Calculated properties

At the AM05 level, Sr2SnTiO6 (space group Fm-3m) shows a calculated smallest direct gap of 3.171 eV. According to HSE06@PBE, Ta2O5 (space group Pmm2) has a calculated smallest direct gap of 4.417 eV. In experiments on Ta2O5 (Amm2), the band gap is 4.0 eV (powder, diffuse reflectance). At the PBE0@PBE level, trigonal AlGaAs2 (space group No. 156) (at a pressure of 1.5 GPa) shows a calculated smallest direct gap of 2.361 eV. At the HSE06 level, hexagonal CO2 (space group No. 180) shows a calculated smallest direct gap of 8.392 eV. At the GW (G0W0@PBE) level, trigonal SnHfO4 (space group No. 164) ((0001)-plane biaxial strain: +2%, cell clamped out of plane) shows a calculated smallest direct gap of 3.436 eV. At the PBEsol level, B2AsSb (space group R3m) (+1% uniaxial strain along [0001]) shows a calculated smallest direct gap of 1.510 eV. At the HSE06 level, SiGe (space group Pmm2) shows a calculated smallest direct gap of 1.278 eV. At the HSE06 level, trigonal SnSi3O8 (space group No. 143) shows a calculated smallest direct gap of 5.437 eV.